NaCrO2 (C2/m)
functional: RPBE
remark: doubtful
conduction-band effective mass: 1.21 m₀

ditungsten nitride (P-31m), -2% biaxial strain in the (0001) plane
functional: GGA-PBE
ε⊥ (normal to the (0001) plane): 3.245 %

PtCo2Fe3 (Cmmm)
functional: PET-OMat-S (machine-learned potential)
compression modulus: 173 GPa

lead hafnate (I4/m)
functional: PET-OMAD-S (machine-learned potential)
volume: 16.8 Å^3/atom
experimental value: PbHfO3 (Pbam): volume = 13.97 Å³/atom (diffraction)

HfSc2O5 (Cmc21)
functional: MACE-MPA-0 (machine-learned potential)
volume: 13.7 Å^3/atom

skutterudite iron triantimonide
functional: r²SCAN
volume: 24.1 Å^3/atom

In5AlSbAs5 (Pm)
functional: GGA-PBEsol
E_form: -0.20 eV per atom

HfMg4SiO8 (C2/m), -1% uniaxial strain along [010]
functional: GGA-PBE
conduction-band effective mass: 0.42 m₀

hafnium oxide (P6422), at 2 GPa
functional: PET-OMAD-S (machine-learned potential)
volume: 17.9 Å^3/atom
experimental value: HfO2 (P21/c) at ambient pressure: volume = 11.53 Å³/atom (diffraction)

Li2ZrMoO6 (R3)
functional: PET-OMat-S (machine-learned potential)
remark: without LO-TO splitting
highest-frequency Γ mode without LO–TO splitting: 819 1/cm

Zr2LaKO6 (P4/mmm), on the lattice of KLaTi2O6
functional: vdW-DF
computed Eg^dir: 3.196 eV

TiIrCo2 (P4/mmm)
functional: MACE-MPA-0 (machine-learned potential)
volume: 12.7 Å^3/atom

WNb3S8 (Cmmm), at 6 GPa
functional: rSCAN
density of states within about 0.4 eV of the Fermi energy: 0.535 states/eV per atom

yttrium orthoaluminate (R-3c)
functional: GGA-PBEsol
remark: without LO-TO splitting
highest-frequency Γ mode without LO–TO splitting: 763 1/cm

triclinic CaGe2O5, -1.5% uniaxial strain along [010]
functional: GGA-PBE
volume: 11.8 Å^3/atom
experimental value: unstrained CaGe2O5 (P-1): volume = 11.35 Å³/atom (diffraction)

cobalt (Fm-3m), -1% uniaxial strain along [110]
functional: optB88-vdW
magnetization M: 1.59 μB/atom
experimental value: unstrained Co (fcc, Fm-3m): saturation moment per atom = 1.8 μB

In3Al3N4P2 (Cm)
functional: GGA-PBEsol
volume: 15.5 Å^3/atom

ZrSiC2 (P63mc)
functional: r²SCAN
E_form: -0.14 eV per atom

zinc-blende BP (F-43m)
functional: GFN1-xTB (tight binding)
HV (empirical estimate): 20.38 GPa
polycrystalline P-wave velocity: 10.88 km/s
transverse elastic wave velocity in the polycrystal: 6.824 km/s
θD from the mean sound velocity: 977.9 K
experimental value: microindentation hardness = 37 GPa (sphalerite (L.T.)), Debye temperature = 985 K

MoTiSe2Te2 (Pm), at 1.5 GPa
functional: PBE+D3(BJ)
volume: 21.7 Å^3/atom

Nb3TiHf2N6 (P3m1)
functional: PET-OMAD-S (machine-learned potential)
softest optical mode frequency at q = 0 (negative if unstable): 75.57 1/cm

Sb2SSeI2, 2D form, +3% biaxial strain in its plane
functional: PBE+D3(BJ)
electron affinity: 4.47 eV

Co3TbAs (P4/nmm)
functional: GGA-PBE
lattice parameter along the a axis: 5.544 angstrom
c-axis length: 4.945 angstrom

Al2GaP3 (P3m1)
functional: r2SCAN+D3(BJ)-ATM
volume: 20.3 Å^3/atom